First-principles data

Q: What does DFT-PBEsol give for LiNbO3-type lithium tantalate?
A: The formation energy is -2.76 eV/atom.
Experiment gives it a formation enthalpy of -1419.2 kJ/mol (hexagonal, 298 K).

Task: estimate the DFT-HSE06 result for 3R-copper indium oxide.
Answer: formation energy -1.22 eV/atom

Q: What does DFT-PBE give for monoclinic CuO (space group C2/c) (remark: without LO-TO splitting)?
A: The highest zone-center phonon frequency is 518 cm-1.
Experiment gives it a highest zone-centre phonon of 625 cm⁻¹ (monoclinic (tenorite), powder, 300 K, Raman spectroscopy).

Task: estimate the r2SCAN+rVV10 result for Tl-2212 (Tl-2212).
Answer: calculated band gap 0.00 eV

Task: estimate the QSGW with the vertex result for defect chalcopyrite mercury gallium selenide (space group I4̄) (on the r2SCAN+rVV10 structure).
Answer: calculated band gap 2.26 eV
In experiments on it, the band gap is 1.95 eV (defect chalcopyrite, 298 K).

Task: estimate the DFT-HSE06 result for alpha-rhodium(III) oxide.
Answer: volume 10.4 Å³/atom

Task: estimate the vdW-DF-cx result for rocksalt sodium fluoride.
Answer: formation energy -2.78 eV/atom
In the lab, it shows a formation enthalpy of -573.6 kJ/mol (villiaumite, 298 K).

Q: What does r2SCAN+D4 give for aeschynite-type calcium metatantalate?
A: The static dielectric constant is 38.5.
Experimentally, CaTa2O6 (phase not stated) has a static permittivity of 21.2 (ceramic, microwave frequency).